Simulation summary

With PBEsol, we obtain for antifluorite Li2S (Fm-3m) an ε∞ (isotropic average) of 3.947, a directionally averaged long-wavelength refractive index of 1.987 and a birefringence (ne − no) of 0.000.
Calculations on Li4Zn4As3P (P-43m) with PBE (remark: doubtful) yield an ε∞ (isotropic average) of 12.23 and a directionally averaged long-wavelength refractive index of 3.498.
With PBEsol, we obtain for In2Ga2S3Se (Pm) an ε∞ (isotropic average) of 11.03 and a directionally averaged long-wavelength refractive index of 3.321.
With r2SCAN+D3(BJ), we obtain for BeCdSn2P4 (I-4) (remark: doubtful) an ε∞ (isotropic average) of 10.29 and a directionally averaged long-wavelength refractive index of 3.207.
Calculations on Na2CdSiO4 (Pmm2) with PBEsol (remark: doubtful) yield an ε∞ (isotropic average) of 4.086 and a directionally averaged long-wavelength refractive index of 2.021.
Calculations on gamma-NaAlO2 with PBEsol yield an ε∞ (isotropic average) of 2.630, a directionally averaged long-wavelength refractive index of 1.622 and a birefringence (ne − no) of -0.016. When NaAlO2 (Pna21) is measured, the refractive index is 1.566 (at 589 nm).
With PBE, we obtain for Ca2ZrTiO6 (I4/m) an ε∞ (isotropic average) of 5.366, a directionally averaged long-wavelength refractive index of 2.317 and a birefringence (ne − no) of 0.026.
With r2SCAN, we obtain for B3 AgCl an ε∞ (isotropic average) of 3.512, a directionally averaged long-wavelength refractive index of 1.874 and a birefringence (ne − no) of 0.000. Measurements on AgCl (Fm-3m) find an electronic permittivity of 3.9 and a refractive index of 2.071 (at 589.3 nm).
Calculations on Hf3ZrO8 (I-42m) with PBE yield an ε∞ (isotropic average) of 5.140, a directionally averaged long-wavelength refractive index of 2.267 and a birefringence (ne − no) of -0.129.
Calculations on Sc2InGa2N5 (Imm2) with PBEsol yield an ε∞ (isotropic average) of 9.363 and a directionally averaged long-wavelength refractive index of 3.060.
With PBE+D3(BJ), we obtain for Al4As3Sb (Amm2) (remark: doubtful) an ε∞ (isotropic average) of 10.51.
With PBEsol, we obtain for InGaAlN3 (Cm) (remark: doubtful) an ε∞ (isotropic average) of 6.182 and a directionally averaged long-wavelength refractive index of 2.486.
With PBEsol, we obtain for SnHfGeSiO8 (Pm) an ε∞ (isotropic average) of 4.402 and a directionally averaged long-wavelength refractive index of 2.098.
With PBEsol, we obtain for NaSr2O6Cl (Fm-3m) (remark: doubtful) an ε∞ (isotropic average) of 3.693.
Calculations on K4Br3Cl (Im-3m) with r2SCAN yield an ε∞ (isotropic average) of 2.668, a directionally averaged long-wavelength refractive index of 1.633 and a birefringence (ne − no) of 0.000.
Calculations on Sn2MoWO10 (Pm) with PBEsol yield an ε∞ (isotropic average) of 3.929 and a directionally averaged long-wavelength refractive index of 1.982.
With PBEsol, we obtain for ScIn2AlN4 (P2/m) an ε∞ (isotropic average) of 8.656 and a directionally averaged long-wavelength refractive index of 2.942.
With PBE, we obtain for ScInGa2N4 (Pm) an ε∞ (isotropic average) of 6.720.
Calculations on Mg3ZnSe3S (Amm2) with PBEsol yield an ε∞ (isotropic average) of 7.325.
With LDA, we obtain for rock-salt SrSe (Fm-3m) an ε∞ (isotropic average) of 5.554, a directionally averaged long-wavelength refractive index of 2.357 and a birefringence (ne − no) of 0.000. In the lab, it shows an electronic permittivity of 4.33 (rock salt (B1)) and a refractive index of 2.22 (at 589 nm).
Calculations on Al4As3P (P-43m) with PBE yield an ε∞ (isotropic average) of 9.052, a directionally averaged long-wavelength refractive index of 3.009 and a birefringence (ne − no) of 0.000.
Calculations on SrTeO3 (P2_1/m) with PBEsol yield an ε∞ (isotropic average) of 4.693 and a directionally averaged long-wavelength refractive index of 2.166.
With PBEsol, we obtain for anatase HfO2 (I4_1/amd) an ε∞ (isotropic average) of 4.140, a directionally averaged long-wavelength refractive index of 2.035 and a birefringence (ne − no) of -0.025. When HfO2 (phase not stated) is measured, the electronic permittivity is 4 (refractive index squared) and the refractive index is 2.08 (at 480 nm).
With PBE, we obtain for ScAlN2 (P-4m2) an ε∞ (isotropic average) of 5.919.
With PBEsol, we obtain for MgCdSSe (P3m1) an ε∞ (isotropic average) of 5.573 and a directionally averaged long-wavelength refractive index of 2.361.
Calculations on InAlN2 (P3m1) with PBE (remark: doubtful) yield an ε∞ (isotropic average) of 6.691 and a directionally averaged long-wavelength refractive index of 2.587.
With r2SCAN+D4, we obtain for Rb2O6IBr (R3m) an ε∞ (isotropic average) of 3.027, a directionally averaged long-wavelength refractive index of 1.740 and a birefringence (ne − no) of -0.133.
With LDA, we obtain for LiNbO3-type LiTaO3 an ε∞ (isotropic average) of 5.243, a directionally averaged long-wavelength refractive index of 2.290 and a birefringence (ne − no) of 0.041. Experiment gives LiTaO3 (R3c) an electronic permittivity of 4.53 (single crystal, along c, 300 K, infrared reflectivity fit), a refractive index of 2.1834 (single crystal, at 600 nm) and a size of the birefringence of 0.002 (stoichiometric composition).
Calculations on MgZn3SnSiO8 (R3m) with r2SCAN+D3(BJ)-ATM yield an ε∞ (isotropic average) of 3.849, a directionally averaged long-wavelength refractive index of 1.962 and a birefringence (ne − no) of 0.019.
Calculations on GaAlInB5N8 (Pm) with r2SCAN yield an ε∞ (isotropic average) of 5.254 and a directionally averaged long-wavelength refractive index of 2.292.
With PBEsol, we obtain for rhombohedral LaAlO3 (R-3c) an ε∞ (isotropic average) of 4.755, a directionally averaged long-wavelength refractive index of 2.180 and a birefringence (ne − no) of -0.018. In the lab, LaAlO3 (R-3c) shows an electronic permittivity of 4.51 (perovskite, single crystal, FTIR reflectivity with factorized TO-LO fit) and a refractive index of 2 (at 1240 nm, spectroscopic ellipsometry).
With PBEsol, we obtain for TiSiCO6 (P2) an ε∞ (isotropic average) of 3.164 and a directionally averaged long-wavelength refractive index of 1.779.